Simulation summary

Q: What does PBEsol give for rhombohedral Ge5Si9 (space group R3m)?
A: The calculated direct band gap is 0.849 eV.

Q: What does PET-MAD-S 1.6 (machine-learned potential) give for rhombohedral AlBN2 (space group R3m) ((0001) in-plane biaxial strain of +1%, no out-of-plane cell relaxation)?
A: The lowest optical phonon frequency at Γ (imaginary shown as negative) is 320.0 1/cm.

Task: estimate the PBE result for tetragonal VSi5C6 (space group P-4m2).
Answer: DOS near EF (about ±0.4 eV) 0.217 states/eV per atom

Q: What does MACE-MPA-0 (machine-learned potential) give for orthorhombic In3PNSb (space group Imm2)?
A: The G_Hill is 20.05 GPa and the Young's modulus E in the Hill approximation is 54.62 GPa.

Q: What does PBEsol give for Li3OBr antiperovskite (remark: without LO-TO splitting)?
A: The highest phonon wavenumber at q = 0 (without LO–TO splitting) is 473 1/cm.

Q: What does HSE06@PBE give for monoclinic Ge6SeTe5 (space group Cm) (+2% equibiaxial strain in (001))?
A: The calculated direct band gap is 1.050 eV.

Q: What does MACE-MPA-0 (machine-learned potential) give for hexagonal BeVN2 (space group P63/mmc)?
A: The G_Hill is 91.84 GPa, the Young's modulus E in the Hill approximation is 245.3 GPa, the elastic stiffness coefficient c11 is 428.6 GPa, the elastic stiffness coefficient c12 is 290.7 GPa, the elastic stiffness coefficient c13 is 77.73 GPa and the elastic stiffness coefficient c33 is 501.5 GPa.

Q: What does PBEsol give for monoclinic Ti2SiO6 (space group C2) (uniaxial [001] strain of -1%)?
A: The first-shell Ti bond distance (max.) is 1.815 Å.

Task: estimate the PBE result for hexagonal ordered In0.5Ga0.25Al0.25O (space group P-6m2).
Answer: D_calc 6.394 g/cc, avg. NN distance rNN 2.065 Å, length of lattice vector a 2.984 Å, c-axis lattice parameter 26.29 Å and average distance from the In site to its 2 nearest neighbors 2.289 Å

Task: estimate the SevenNet-0 (machine-learned potential) result for ZrNbSi4 (space group P2/c).
Answer: compression modulus 138 GPa

Task: estimate the PET-OMat-S (machine-learned potential) result for monoclinic Cd4SiS6 (space group Cc).
Answer: cell volume per atom 24.3 Å³ per atom
In the lab, it shows a volume of 22.78 Å³/atom (diffraction).

Task: estimate the revPBE result for tetragonal CdF2 (space group P42/mnm).
Answer: lowest optical phonon frequency at Γ (imaginary shown as negative) -30.12 1/cm

Task: estimate the PBEsol result for rhombohedral Li2Cr3SeO8 (space group R-3m).
Answer: cell volume per atom 10.2 Å³ per atom

Task: estimate the PBE result for cubic HfNi2 (space group Fd-3m) (using the HfW2 cell parameters).
Answer: avg. NN distance rNN 2.849 Å and average distance from the Ni site to its 6 nearest neighbors 2.694 Å

Q: What does PBEsol give for orthorhombic Co2TiAg (space group Pmm2)?
A: The cell volume per atom is 13.1 Å³ per atom.

Q: What does PBE give for monoclinic ordered Zr0.5Ti0.5Si0.75Ge0.25 (space group Pm) ((100) in-plane biaxial strain of +2.4%, no out-of-plane cell relaxation)?
A: The DOS near EF (about ±0.2 eV) is 0.405 states/eV per atom, the strain energy Es is 17.95 meV/atom and the mean in-plane stress (negative in compression) is 6.881 GPa.

Q: What does r2SCAN give for MnP-type PtSi (-1.2% equibiaxial strain in (001))?
A: The cell volume per atom is 14.9 Å³ per atom.
In experiments on unstrained PtSi (Pnma), the volume is 14.95 Å³/atom (diffraction).

Task: estimate the PBE+D3 result for orthorhombic MgGeN2 (space group Pna21).
Answer: cell volume per atom 12.1 Å³ per atom

Q: What does PET-MAD-S 1.6 (machine-learned potential) give for cubic LiCdF3 (space group Pm-3m)?
A: The G_Hill is 49.51 GPa, the Young's modulus E in the Hill approximation is 127.0 GPa, the elastic stiffness coefficient c11 is 191.0 GPa, the elastic stiffness coefficient c12 is 50.90 GPa, the elastic stiffness coefficient c44 is 39.14 GPa and the ν (Hill average) is 0.283.

Q: What does MACE-MPA-0 (machine-learned potential) give for vacancy-ordered double perovskite K2PtBr6 (external pressure of 2 GPa)?
A: The cell volume per atom is 30.0 Å³ per atom.
Experiment gives K2PtBr6 (Fm-3m) at ambient pressure a volume of 30.80 Å³/atom (diffraction).

Q: What does PBEsol give for tetragonal BaEuZr2O6 (space group P4/mmm)?
A: The magnetization M is 0.70 μ_B/atom.

Q: What does r²SCAN+rVV10 give for PtCrO2 (space group R-3m) (on the lattice of PtCoO2)?
A: The calculated band gap Eg is 0.00 eV.

Q: What does revTPSS give for cubic SrVO3 (space group Pm-3m) (remark: doubtful)?
A: The largest local magnetic moment (spin contribution) is 0.332 Bohr magnetons.

Q: What does MACE-MPA-0 (machine-learned potential) give for tetragonal CaCuNiP2 (space group I-4m2)?
A: The elastic stiffness coefficient c44 is 53.47 GPa.

Task: estimate the PET-OMat-S (machine-learned potential) result for wurtzite BN.
Answer: G_Hill 375.6 GPa, Young's modulus E in the Hill approximation 836.3 GPa, elastic stiffness coefficient c11 910.9 GPa, elastic stiffness coefficient c12 142.4 GPa, elastic stiffness coefficient c13 29.66 GPa and elastic stiffness coefficient c33 1017 GPa
In experiments on BN (cubic (c-BN), F-43m), the shear modulus is 405 GPa. In experiments on BN (hexagonal, P63/mmc), the Young's modulus is 84 GPa (ceramic).

Q: What does PBE give for rhombohedral Pb3MgSe4 (space group R-3m)?
A: The formation energy is -0.71 eV per atom.

Task: estimate the PBEsol result for cubic ZrPtGe (space group P-43m).
Answer: D_calc 9.853 g/cc, avg. NN distance rNN 2.686 Å and length of lattice vector a 6.231 Å

Task: estimate the PBEsol result for rhombohedral Ta2MoVC4 (space group R-3m).
Answer: calculated band gap Eg 0.00 eV

Task: estimate the PBEsol result for hexagonal CaMg14Nb (space group P-6m2) (-1.6% equibiaxial strain in (0001)).
Answer: calculated band gap Eg 0.00 eV

Task: estimate the HSE06 result for a free-standing 2D crystal of InSbTe2Se.
Answer: calculated band gap Eg 0.74 eV

Q: What does PBE+U give for tetragonal BaLaNi2O5 (space group P4/mmm)?
A: The cell volume per atom is 13.7 Å³ per atom.

Task: estimate the PBE+D3(BJ) result for beta-GaSe (under +2.25% shear between [1-100] and [0001]) (remark: doubtful).
Answer: static dielectric constant ε0 10.2
When unstrained GaSe (hexagonal, P63/mmc) is measured, the static permittivity is 10.6 (in the basal plane).